Simulation summary

| Crystal | Symmetry | Case | Functional | Remark | Result | experiment |
|---|---|---|---|---|---|---|
| W3MoN4 | P-6m2 | - | r2SCAN | - | electronic density of states near the Fermi level (within about 0.4 eV) 0.502 states/eV per atom | - |
| LiIn | Pm-3m | neutral Li-on-In antisite, 32-atom cell | PBEsol | - | electronic density of states near the Fermi level (within about 0.4 eV) 0.312 states/eV per atom | - |
| MoTi3Si8 | C2 | Hf replacing Ti (site 2 of 2), 1 in 15 | r2SCAN | - | electronic density of states near the Fermi level (within about 0.4 eV) 0.367 states/eV per atom | - |
| SnCdSeTe | R3m | neutral Te vacancy, 28-atom cell | r2SCAN | - | electronic density of states near the Fermi level (within about 0.4 eV) 0.138 states/eV per atom | - |
| ordered NiGe0.125Si0.875 | Pm | - | PBE | - | electronic density of states near the Fermi level (within about 0.4 eV) 0.291 states/eV per atom | - |
| SbAs4 | C2/m | Bi replacing Sb, 1 in 6 | PBEsol | - | electronic density of states near the Fermi level (within about 0.4 eV) 0.164 states/eV per atom | - |
| AlCo2V | Fm-3m | - | r2SCAN+rVV10 | - | electronic density of states near the Fermi level (within about 0.4 eV) 0.361 states/eV per atom; maximum atom-resolved spin moment 1.125 Bohr magnetons | ordered moment = 0.92 μB (for Co) |
| orthorhombic palladium monosilicide | - | - | rev-vdW-DF2 | - | electronic density of states near the Fermi level (within about 0.4 eV) 0.273 states/eV per atom | - |
| ordered Ge0.125Si0.875 | R3 | Al replacing Si (site 1 of 3), under -1.5% of biaxial strain in the (0001) plane ({111} on the underlying cubic axes), 1 in 28 | PBEsol | - | electronic density of states near the Fermi level (within about 0.4 eV) 0.148 states/eV per atom | - |
| MoNbS2Se2 | P-6m2 | P replacing S, 1 in 8 | PBE+D3(BJ) | doubtful | electronic density of states near the Fermi level (within about 0.4 eV) 0.445 states/eV per atom | - |
| D023 zirconium trialuminide | - | neutral vacant Al site (site 1 of 3), 40-atom cell | r2SCAN | - | electronic density of states near the Fermi level (within about 0.4 eV) 0.304 states/eV per atom | - |
| Sn6Ge3Si5 | P1 | neutral Sn vacancy (site 6 of 6), 28-atom cell | PBE | - | electronic density of states near the Fermi level (within about 0.4 eV) 0.280 states/eV per atom | - |
| VTiO4 | P-421m | - | PBEsol | - | electronic density of states near the Fermi level (within about 0.4 eV) 0.395 states/eV per atom; spin polarization around the Fermi energy 81.12 %; maximum atom-resolved spin moment 0.925 Bohr magnetons | - |
| PtSeS | P3m1 | Sb replacing S (site 2 of 3), 16.7% Sb | rev-vdW-DF2 | - | electronic density of states near the Fermi level (within about 0.4 eV) 0.274 states/eV per atom | - |
| WMo2Ti3Se12 | P-62m | - | r2SCAN+rVV10 | - | electronic density of states near the Fermi level (within about 0.4 eV) 0.225 states/eV per atom; mixing energy relative to TiMoSe4 and TiWSe4 in the P-6m2 structure -1.146 meV/atom | - |
| TaSi4C5 | P3m1 | - | GFN1-xTB (tight binding) | - | electronic density of states near the Fermi level (within about 0.4 eV) 0.231 states/eV per atom | - |